Simulation summary

As measured, CoTiO3 (R-3) has a formation enthalpy of -1208 kJ/mol (298 K, Kubaschewski's thermochemical tables). Calculations on CoTiO3 (space group R-3) with r²SCAN+D4 yield an E_f of -2.51 eV per atom. With optB88-vdW, we obtain for empressite (AgTe) (remark: it relaxed far from the starting structure) an E_f of -0.01 eV per atom.